{"formula": "half-Heusler TiCoSb", "sg": "F-43m", "case": "biaxially strained by +1.5% in the (001) plane", "xc": "PET-MAD-S 1.6 (machine-learned potential)", "average lattice thermal conductivity at 300 K [W/m-K]": 22.18, "in-plane (⊥ c) lattice thermal conductivity at 300 K [W/m-K]": 21.71, "κ_L along the c axis at 300 K [W/m-K]": 23.12, "average lattice thermal conductivity of the isotopically pure crystal at 300 K [W/m-K]": 22.87, "experiment": "unstrained TiCoSb (F-43m): thermal conductivity 24 W/(m K) (polycrystal, 300 K, measured total), thermal conductivity 12 W/(m K) (300 K); unstrained TiCoSb (half-Heusler, F-43m): thermal conductivity 24 W/(m K) (298 K)"}
{"formula": "cubic Ba₂AlTaO₆", "sg": "Fm-3m", "case": "+0.5% axial strain in the [001] direction", "xc": "PET-OMAD-S+D3(BJ) (machine-learned potential)", "average lattice thermal conductivity at 300 K [W/m-K]": 9.604, "in-plane (⊥ c) lattice thermal conductivity at 300 K [W/m-K]": 9.756, "κ_L along the c axis at 300 K [W/m-K]": 9.300, "average lattice thermal conductivity of the isotopically pure crystal at 300 K [W/m-K]": 9.648}
{"formula": "tetragonal TiGeO₄", "sg": "I-4m2", "case": "biaxially strained by +1.2% in the (001) plane", "xc": "PET-OMAD-S+D3(BJ) (machine-learned potential)", "average lattice thermal conductivity at 300 K [W/m-K]": 17.86, "in-plane (⊥ c) lattice thermal conductivity at 300 K [W/m-K]": 19.82, "κ_L along the c axis at 300 K [W/m-K]": 13.95, "average lattice thermal conductivity of the isotopically pure crystal at 300 K [W/m-K]": 18.12}
{"formula": "LiO", "sg": "P-6m2", "case": "at 12 GPa", "xc": "r2SCAN", "remark": "doubtful", "average lattice thermal conductivity at 300 K [W/m-K]": 17.75, "κ_L along the c axis at 300 K [W/m-K]": 17.75, "average lattice thermal conductivity of the isotopically pure crystal at 300 K [W/m-K]": 17.98}